Formula  Symmetry  Case  experiment  Functional  Remark  Result
V₃Rh₂Pt  P4/mmm  -  -  GGA-PBEsol  without LO-TO splitting  highest-frequency Γ mode without LO–TO splitting 290 cm^-1
PbMg₄S₃Se₂  Imm2  -  -  PET-MAD-S 1.6 (machine-learned potential)  -  cell volume per atom 26.4 Å3/atom
NbAg2  Immm  -  -  r²SCAN  -  cell volume per atom 17.2 Å3/atom
Co₃N  P6₃22  biaxial ε_∥ = -1.6%, (101̄0) plane  -  SevenNet-l3i5 (machine-learned potential)  -  strain energy 2.479 meV atom⁻¹; average of the two in-plane principal stresses (tension taken as positive) -2.450 GPa
FePt₂B  Pnma  -  -  r²SCAN  -  calculated band gap E_g 0.00 eV
TaVNi₁₂In₂  I4/mmm  -  -  MS-PBEl  -  electronic density of states near the Fermi level (within about 0.4 eV) 0.598 states/eV per atom
CsAuTeSe₂  C2/c  -  -  GGA-PBEsol  -  cell volume per atom 31.9 Å3/atom
BaMnOsO6  P-31c  -  -  TASK  -  total magnetic moment per atom 0.56 μB/atom
MgO₂  Pa3̄  -  formation enthalpy -148.9 kcal/mol, or -2.152 eV/atom (298 K)  HSE06  -  ΔE_f -1.79 eV per atom
PtC2O4  P21/c  -  -  HSE06  -  absorption edge at α = 10 μm⁻¹ 2.983 eV; R(589 nm) 12.71 %; n(589 nm) 2.108; optical constant k at λ = 589 nm 0.000; n(193 nm) 1.797; optical constant k at λ = 193 nm 1.274
IrPt  I4₁/amd  -  Ir0.5Pt0.5 (fcc solid solution, Fm-3m): bulk modulus 321 GPa (300 K, synchrotron XRD in diamond anvil cell)  r²SCAN  -  compression modulus 326 GPa
Li5Fe2Cr5O12  C2  -  -  PBE+U  -  unit cell dimension a 5.252 Å; cell parameter along the b axis 8.865 Å; length of lattice vector c 9.802 Å; cell angle beta (conventional cell) 98.90 deg
Sc2NbAs3  I4/mmm  -  -  PET-OMat-S (machine-learned potential)  -  shear modulus (VRH average) 49.36 GPa; Hill Young's modulus E_H 127.3 GPa; elastic stiffness constant C11 167.3 GPa; elastic stiffness constant C12 106.1 GPa; elastic stiffness constant C13 32.45 GPa; elastic stiffness constant C33 229.7 GPa
Ga₄AlP₂As₃  Imm2  -  -  r²SCAN  -  hole effective mass (harmonic mean over directions) 0.211 m_e; median optical excitation energy 4.674 eV
HfNbSe₂Te₂  Cm  -  -  rVV10  -  ΔE_f -0.76 eV per atom
NbSiSe  P4/nmm  biaxial ε_∥ = +1.6%, (001) plane  -  r2SCAN+D3(BJ)  -  unit cell dimension a 3.473 Å; length of lattice vector c 9.166 Å; crystal density 6.008 g/cc; mean distance to the closest neighbouring atom 2.603 Å; shortest bond length from Se to its first coordination sphere 2.724 Å; maximum first-shell bond length around selenium 2.724 Å
Cr3Rh13  Amm2  at 16 GPa  -  BLYP  -  electronic density of states near the Fermi level (within about 0.4 eV) 1.127 states/eV per atom; spin polarization near the Fermi level 5.51 %
BaTiV₂O₈  P3̄m1  -  -  r²SCAN  -  unit cell dimension a 5.511 Å; length of lattice vector c 7.122 Å; crystal density 3.680 g/cc; mean distance to the closest neighbouring atom 1.813 Å
ScTaP₂  P4/mmm  in the unit cell of ScZrP₂  -  r²SCAN  -  electronic density of states near the Fermi level (within about 0.2 eV) 0.540 states/eV per atom; mean magnitude of the group velocity on the Fermi surface 6.462 10⁵ m/s
ZrMnPt₂  P4/mmm  -  -  GGA-PBEsol  -  unit cell dimension a 3.964 Å; length of lattice vector c 3.939 Å; crystal density 14.39 g/cc; mean distance to the closest neighbouring atom 2.794 Å
CoPd2Ni4  R3m  -  -  GGA-PBEsol  -  unit cell dimension a 2.574 Å; length of lattice vector c 43.12 Å; crystal density 10.20 g/cc; mean distance to the closest neighbouring atom 2.491 Å
CrCl2  P21  -  -  HSE06  -  total magnetic moment per atom 0.00 μB/atom
AgPbOBr  P4/nmm  at 1 GPa  -  rVV10  -  cell volume per atom 25.7 Å3/atom
Mn2O3  R-3  -3% biaxial strain in the (0001) plane, other dimensions held  -  GGA-PBEsol  without LO-TO splitting  highest-frequency Γ mode without LO–TO splitting 670 cm^-1